DFT results

Within HSE06@PBE, trigonal ordered Cd<sub>0.5</sub>Zn<sub>0.5</sub>Te (space group P3m1) (-0.75% biaxial strain in the (0001) plane) is found to have a calculated bandgap of 1.36 eV.

Within PBEsol+D3, cubic ordered Zn<sub>0.25</sub>Cd<sub>0.75</sub>O (space group P-43m) (+0.75% uniaxial strain along [001]) is found to have a calculated bandgap of 0.00 eV. As measured, unstrained Zn0.25Cd0.75O (alloy, Fm-3m) has an optical gap of 2.8 eV.

BaCaHfZrO6 (space group I-4) was studied in mBJ, where its calculated bandgap equals 4.99 eV.

LuIn3 (space group Pm-3m) (-3.6% biaxial strain in the (001) plane, other dimensions held) was studied in DFT (LDA), where its calculated bandgap equals 0.00 eV. Measurements on unstrained LuIn3 (AuCu3 type, Pm-3m) find a band gap of 0 eV (a metal, no gap).

Within DFT-PBE, NaLiC2 (space group Imm2) (+3% biaxial strain in the (010) plane) is found to have a calculated bandgap of 3.44 eV.

trigonal AgKCl<sub>2</sub> (space group P-3m1) was studied in PBE+D4, where its calculated bandgap equals 2.64 eV.

Tl2ClBr (space group P4/mmm) was studied in WC, where its calculated bandgap equals 1.93 eV.

trigonal ordered Mg<sub>0.25</sub>Zn<sub>0.75</sub>O (space group P3m1) was studied in HSE06@PBE, where its calculated bandgap equals 2.88 eV. In experiments on Mg0.25Zn0.75O (alloy, P63mc), the band gap is 3.83 eV (film, optical absorption).

monoclinic ordered Na<sub>0.5</sub>Li<sub>0.5</sub>TiO<sub>2</sub> (space group C2/m) (-1% biaxial strain in the (001) plane) was studied in DFT-PBEsol, where its calculated bandgap equals 0.00 eV.

rock-salt PbS (+1% biaxial strain in the (001) plane) was studied in RPBE, where its calculated bandgap equals 0.75 eV. In the lab, unstrained PbS (Fm-3m) shows a band gap of 0.4 eV (bulk).

Within DFT-PBE, tetragonal VHfN<sub>2</sub> (space group P4/mmm) (on the lattice of HfNbN2) is found to have a calculated bandgap of 0.00 eV.

rhombohedral ordered Sn<sub>0.5</sub>Ge<sub>2.5</sub>N<sub>4</sub> (space group R-3m) (+2% uniaxial strain along [1-100], other dimensions held) was studied in HSE06@PBE, where its calculated bandgap equals 1.93 eV.